- WCoB [Pnma, orthorhombic]: r²SCAN cell volume per atom 10.1 Å³/atom; vs expt.: volume = 10.20 Å³/atom (diffraction)
- CrNiP [Pnma, orthorhombic]: r²SCAN cell volume per atom 11.8 Å³/atom